formula	symmetry	theory	result	observed
Al3Os2MnGe2	#123	r²SCAN	shear modulus G 108 GPa; elastic modulus 262 GPa	-
Bi2Ag4O5	#52	HSE06	theoretical lowest direct bandgap 1.22 eV	-
W2InKO8	#164	r²SCAN	cell volume per atom 18 Å3/atom	W2InKO8 (P-3c1): volume = 17.56 Å³/atom (diffraction)
Zr2N2S(01-12) surface	#164	r²SCAN	E_surf 1.2 J/m2	-
HfCl2	#194	rev-vdW-DF2	cell volume per atom 21 Å3/atom	-
TiNbCN	R3m	r²SCAN	theoretical density 6.65 g/cm^3; atomization energy per atom 7.11 eV per atom; total DOS at the Fermi energy 0.385 per eV per atom	-
rhombohedral BiAgSe2	#166	HSE06	smallest HSE06 direct gap between the first and second conduction bands near the band edge (up to 5 eV) 1.50 eV; HSE06 max(⟨me*⟩, ⟨mh*⟩) 0.26 m0; contrast in directionality between electrons and holes with the HSE06 hybrid functional 4.2	-
cinnabar HgTe	-	r2SCAN+D4	total magnetic moment per atom 0.0 μB/atom	-